alpha-Al2O3 by HSE06@PBE -> calculated band gap 7.63 eV; vs experimental value: band gap 8.8 eV (α, 300 K)
SnSSe (Cm), (100)-plane biaxial strain: +2.4% by HSE06@PBE -> calculated band gap 1.13 eV; vs experimental value: SnSSe (alloy, P-3m1): band gap 1.59 eV (nanostructure, diffuse reflectance)
IF3 (Cmc2_1), under +3% shear between [001] and [010] by HSE06@PBE -> calculated band gap 3.21 eV
4H-ZnS, (10-10)-plane biaxial strain: -0.8% by PBE -> calculated band gap 2.29 eV; vs experimental value: unstrained ZnS (4H, P63mc): band gap 3.85 eV
MgNaKF4 (I4mm), (001)-plane biaxial strain: -1.2% by PBEsol -> calculated band gap 6.19 eV
WSSe (R3m) by PBE+D3(BJ) -> calculated band gap 0.83 eV; vs experimental value: WSSe (R3m): optical gap 1.84 eV (film, 1 layer, photoluminescence band centre)
Ba2ZrTiO6 (R-3m), on the lattice of Pb2ZrTiO6 by r²SCAN -> calculated band gap 2.80 eV; vs experimental value: unstrained Ba2ZrTiO6 (alloy, Pm-3m): band gap 3.3 eV (diffuse reflectance)
CdPb2SSe2 (Immm) by r²SCAN0 -> calculated band gap 1.74 eV
AlB5N6 (Amm2), pressure: 4 GPa by TPSS -> calculated band gap 3.16 eV
W3Ta2 (C2/m) by AM05 -> calculated band gap 0.00 eV
ordered Si0.5Ge0.5O2 (P2_1/c), (001)-plane biaxial strain: +1.5% by PBE -> calculated band gap 2.46 eV
ordered MoSe0.5Te1.5 (P3m1), (0001)-plane biaxial strain: -1% by GW (G₀W₀@PBE) -> calculated band gap 1.02 eV
ordered Cs0.5K0.5 (Pm-3m), (001)-plane biaxial strain: -3% by WC -> calculated band gap 0.00 eV
VS2, sheet, on the lattice of MoS2 by HSEsol -> calculated band gap 1.22 eV
rocksalt GeSe (Fm-3m), pressure: 2 GPa by r²SCAN+SOC (remark: doubtful: so small a gap may close between the k-points) -> calculated band gap 0.06 eV; vs experimental value: GeSe (Pnma) at ambient pressure: band gap 1.0 eV (single crystal, optical absorption)
AuNaO (P4/mmm) by LDA -> calculated band gap 0.00 eV
SnV3Nb3Ge (Pmm2) by PBE -> calculated band gap 0.00 eV
MgO (P4/mmm) by rev-vdW-DF2 -> calculated band gap 1.82 eV; vs experimental value: MgO (rock-salt, Fm-3m): band gap 7.8 eV (approximate)
MgH2MoO5 (P-1), uniaxial [001] strain of -1% by PBE -> calculated band gap 4.02 eV
GaKGeO4 (P6_3), fixed KGaSiO4 cell by HSE06@PBE -> calculated band gap 5.16 eV
AlSc2YN4 (Cm), (100)-plane biaxial strain: +1.5% by PBE0 -> calculated band gap 2.13 eV
Al3Cu2Ir (Fmm2) by WC -> calculated band gap 0.00 eV
TlAuCl4 (C2/m) by rVV10 -> calculated band gap 0.00 eV
ordered GaSe0.5S0.5 (P6_3mc), (0001)-plane biaxial strain: -1% by BLYP+D3(BJ) -> calculated band gap 1.04 eV